Q: What does r2SCAN meta-GGA give for In6GaNAs6 (space group R3m)?
A: The volume is 26.1 Å³ per atom.

Q: What does HSE06 hybrid DFT give for RbBeSb (space group P-6m2)?
A: The lowest optical phonon at the zone centre (negative if imaginary) is 68.33 cm⁻¹.

Task: estimate the r2SCAN meta-GGA result for LiSrZnF6 (space group P312) (biaxial ε∥ = -0.75%, (0001) plane).
Answer: theoretical band gap 0.00 eV

Q: What does HSE06 hybrid DFT give for KSbF6 (space group Fm-3m)?
A: The theoretical smallest direct gap is 7.896 eV.

Task: estimate the WC result for LaNi2Ga (space group P63/mmc).
Answer: theoretical band gap 0.00 eV

Q: What does r2SCAN+SOC give for Ag2ZnSiS4 (space group I-4)?
A: The theoretical smallest direct gap is 2.268 eV.
Experimentally, Ag2ZnSiS4 (monoclinic, Pc) has a band gap of 3.28 eV (direct).

Task: estimate the optB86b-vdW result for Mg3Y3RhSi2 (space group P-62m).
Answer: volume 20.9 Å³ per atom

Q: What does r2SCAN+rVV10+SOC give for CaPdZn6 (space group P4/mmm)?
A: The density of states within about 0.2 eV of the Fermi level is 0.429 states/eV per atom.

Q: What does HISS give for SrMgAg2Zn2 (space group P-3m1)?
A: The volume is 22.4 Å³ per atom.

Q: What does r2SCAN meta-GGA give for Y2SbO2 (space group I4/mmm)?
A: The volume is 19.6 Å³ per atom.

Task: estimate the r2SCAN meta-GGA result for CdInAlO4 (space group Imma).
Answer: volume 12.1 Å³ per atom

Task: estimate the HSEsol result for RuCu2Ag (space group F-43m) (remark: doubtful: the cell is unstable against strain in DFT).
Answer: elastic constant C11 118.2 GPa, elastic constant C12 149.1 GPa and elastic constant C44 63.78 GPa

Q: What does r2SCAN meta-GGA give for Sc2InAl3N6 (space group P3m1) (same cell size and shape as Sc2GaAl3N6)?
A: The mean distance to the nearest neighbour is 2.090 Å and the mean distance from the In site to its 6 nearest neighbours is 2.228 Å.

Q: What does DFT (PBEsol) give for Rb2MgCdF6 (space group Fm-3m) (remark: doubtful)?
A: The hole mass (harmonic mean over directions) is 6.743 m_e.

Q: What does MACE-MPA-0+D3(BJ) (machine-learned potential) give for As4SOSe4 (space group Cm)?
A: The formation energy is -0.26 eV per atom.

Q: What does HISS give for CaNiCN (space group P4/nmm)?
A: The theoretical band gap is 0.00 eV.

Q: What does DFT (PBEsol) give for YOs2Si2 (space group I4/mmm)?
A: The lattice constant a is 4.130 Å, the lattice constant c is 9.638 Å, the density is 10.62 g/cm³, the mean distance to the nearest neighbour is 2.539 Å and the mean distance from Y to its 16 nearest neighbours is 3.170 Å.
As measured, it has a = 4.135 Å (diffraction).

Task: estimate the PET-OMat-S (machine-learned potential) result for Zr3NbSi2C2 (space group P3m1).
Answer: bulk modulus 155 GPa

Q: What does HSE06+D3(BJ) give for HfSnSe2Te2 (space group C2/m)?
A: The elastic Debye temperature is 170.1 K.

Q: What does HSE06 hybrid DFT give for LiCa2AsO (space group P4/mmm)?
A: The density is 3.301 g/cm³, the mean distance to the nearest neighbour is 2.374 Å, the lattice constant a is 4.685 Å, the lattice constant c is 4.079 Å and the mean distance from the As site to its 12 nearest neighbours is 3.175 Å.

Q: What does PBEsol+DMFT give for LiHfRhSi (space group F-43m)?
A: The largest lasting moment of a d shell in the paramagnet is 0.004 μB and the largest instantaneous moment of a d shell is 1.205 μB.

Task: estimate the r2SCAN meta-GGA result for Nb3Ni (space group Pm-3n).
Answer: Poisson's ratio (Hill average) 0.308, longitudinal speed of sound in a polycrystal 5.941 km/s, transverse speed of sound in a polycrystal 3.126 km/s and elastic Debye temperature 410.8 K

Task: estimate the HSEsol+SOC result for YNbO4 (space group P2/c).
Answer: transverse speed of sound in a polycrystal 3.682 km/s and elastic Debye temperature 537.2 K

Task: estimate the r2SCAN+D3(BJ) result for Sb2Se2Te (space group R-3m) (uniaxial [11-20] strain of -2%) (remark: without LO-TO splitting).
Answer: highest zone-center phonon 200 cm⁻¹

Task: estimate the DFT-LDA result for InAlGa2O6 (space group Cm) (remark: doubtful: it includes the strain energy of another functional's geometry).
Answer: energy of mixing from InAl3O6 and InGa3O6 in the Cm structure 15.29 meV/atom

Task: estimate the optPBE-vdW result for EuOH (space group R-3m).
Answer: largest spin moment on one atom 6.081 μB

Task: estimate the DFT (PBEsol) result for Sr3CaF8 (space group Pm-3m).
Answer: theoretical band gap 6.85 eV

Task: estimate the vdW-DF2 result for Al5P2As3 (space group I-4m2).
Answer: theoretical smallest direct gap 1.763 eV

Q: What does r2SCAN meta-GGA give for CaAlF6 (space group Fm-3m) (uniaxial [111] strain of -0.75%) (remark: without LO-TO splitting)?
A: The highest zone-center phonon is 600 cm⁻¹.

Q: What does HSE12s give for hexagonal Fe3Sn (biaxial ε∥ = +2.4%, (0001) plane) (remark: doubtful: the cells may be in different spin or electronic states, so their differences needn't come from the stated change)?
A: The volume is 16.1 Å³ per atom.
As measured, unstrained Fe3Sn (P63/mmc) has a volume of 13.98 Å³/atom (diffraction).

Q: What does HSE03+SOC give for LaLu2Zn (space group P4mm)?
A: The volume is 28.5 Å³ per atom.

Q: What does rSCAN give for MgCd2STe2 (space group I-4m2)?
A: The hole mass (harmonic mean over directions) is 0.341 m_e.